Formula & Symmetry & System & experiment & Method & Remark & Result \\
\hline
WNbC$_2$ & P4/mmm & in the unit cell of TaNbC$_2$ & - & DFT (PBEsol) & - & mean NN distance 2.222 Å; average nearest-neighbor distance at the 6-coordinate W site 2.223 Å \\
GeSi3C4 & Pmm2 & - & - & PET-MAD-S 1.6 (machine-learned potential) & - & lowest optical phonon frequency at Γ (imaginary shown as negative) 215.6 cm⁻¹ \\
GeSc$_2$Se$_2$Te$_2$ & I$\bar{4}$m2 & (001) in-plane biaxial strain of -3.6% & - & WC & - & cell volume per atom 23.6 Å^3/atom \\
In$_2$BAlSb$_4$ & P$\bar{4}$m2 & - & - & MACE-MPA-0 (machine-learned potential) & - & cell volume per atom 29.7 Å^3/atom \\
CoMn3Te4 & C2/m & - & - & DFT (PBE) & - & average nearest-neighbor distance at the 8-coordinate Co site 2.793 Å \\
CuAl2-type FeSn$_2$ & - & ferromagnetic (110) planes stacked antiferromagnetically & - & DFT (PBEsol) & - & density 8.951 g/cm³; mean NN distance 2.705 Å \\
Ti3MoN2 & Imm2 & -1% biaxial strain in the (100) plane & - & r2SCAN meta-GGA & - & computed band gap E$_g$ 0.00 eV \\
Zr$_2$CTe & P6$_3$/mmc & - & - & DFT (PBEsol) & - & lowest optical phonon frequency at Γ (imaginary shown as negative) 93.13 cm⁻¹ \\
ordered BiBr$_{1.5}$I$_{1.5}$ & - & two-dimensional crystal & - & DFT (PBE) & doubtful & electron affinity χ 4.07 eV \\
LiGd$_2$Ge$_2$Si & Pnnm & - & - & PBE+U & - & net spin moment 2.45 μB per atom \\
Al6P5N & P31m & - & - & DFT (PBE) & - & ⟨ε$_∞$⟩ 8.250; directionally averaged long-wavelength refractive index 2.872; lowest optical phonon frequency at Γ (imaginary shown as negative) 113.3 cm⁻¹ \\
Ti3GeO8 & P3m1 & +1% biaxial strain in the (11-20) plane & - & DFT (PBEsol) & - & cell volume per atom 23.7 Å^3/atom \\
Janus SnSSe & - & - & - & GW (G0W0 from PBE) & - & computed minimum vertical band gap 1.856 eV \\
Se$_2$MoO$_9$ & Cmmm & under an applied pressure of 9 GPa & - & DFT (PBEsol) & - & longest Se bond length in the first coordination shell 1.810 Å; volumetric change -5.938 % \\
Sc6NiTe2 & P-62m & - & a = 7.741 Å (polycrystal, 295 K, powder X-ray diffraction) & DFT (PBEsol) & - & density 5.143 g/cm³; mean NN distance 2.819 Å; a 7.685 Å; c 3.684 Å; average nearest-neighbor distance at the 6-coordinate Ni site 2.599 Å \\
LaBiAl$_2$O$_6$ & I$\bar{4}$2m & -0.75% [100] uniaxial strain & - & DFT (PBEsol) & - & effective mass of electrons 0.29 m_0 \\
YPt2SnP & P4/nmm & - & - & r2SCAN meta-GGA & - & formation energy -0.93 eV per atom \\
ZnZr$_2$ & I4/mmm & - & a = 3.3, c = 11.26 Å (MoSi2 type) & DFT (PBE) & - & density 6.716 g/cm³; mean NN distance 2.925 Å; a 3.293 Å; c 11.30 Å; average nearest-neighbor distance at the 12-coordinate Zn site 3.048 Å \\
MoCrSe$_6$ & Pm & - & - & rVV10 & - & cell volume per atom 29.1 Å^3/atom \\
ScCu2PS2 & I4/mmm & -1% uniaxial strain along [100] & - & DFT (PBEsol) & - & electronic DOS in a window of about ±0.2 eV centered on the Fermi energy 0.722 states/eV per atom; E$_{strain}$ 0.727 meV atom⁻¹ \\
In$_2$AlP$_2$Sb & I$\bar{4}$m2 & (001) in-plane biaxial strain of -0.75% & - & DFT (PBE) & - & cell volume per atom 27.0 Å^3/atom \\
γ-CuI & F$\bar{4}$3m & - & longitudinal speed of sound = 2.797 km/s (zincblende, single crystal, 300 K, Hill average of single-crystal constants, ultrasonic pulse), Debye temperature = 181 K (zincblende) & PBE+D3 & - & ν$_{VRH}$ 0.376; polycrystalline P-wave velocity 3.332 km s⁻¹; isotropic aggregate V$_S$ 1.486 km s⁻¹; Debye temperature Θ$_D$ from the average sound velocity 164.5 K \\
ScInO$_3$ & R32 & - & - & RPBE & - & effective mass of electrons 0.35 m_0 \\
ordered In$_{0.5}$Al$_{0.5}$N & P3m1 & -1% [0001] uniaxial strain & In0.5Al0.5N (alloy, wurtzite, P63mc): optical gap = 2.56 eV (film, sputtered on sapphire, degenerate n-type 10^20-10^21 cm-3, Burstein-Moss shifted) & GLLB-SC & - & computed band gap E$_g$ 2.01 eV \\